Computed values

[r²SCAN] wurtzite BP, +0.75% (11-20) biaxial strain (remark: without LO-TO splitting): highest zone-center phonon = 810 cm⁻¹; vs measured: unstrained BP (zinc blende, F-43m): highest zone-centre phonon 794 cm⁻¹ (300 K, Raman scattering)
[PBEsol] Ga3Al2P2Sb3 (R3m), +6.75% shear strain between [11-20] and [1-100] (remark: without LO-TO splitting): highest zone-center phonon = 409 cm⁻¹
[GFN1-xTB (tight binding)] InP (P4_2/mnm, #136) (remark: without LO-TO splitting): highest zone-center phonon = 364 cm⁻¹; vs measured: InP (zinc blende, F-43m): highest zone-centre phonon 302 cm⁻¹ (confocal micro-Raman)
[HSE06] Ba2Mn2FeCoP4 (C222, #21) (remark: without LO-TO splitting): highest zone-center phonon = 447 cm⁻¹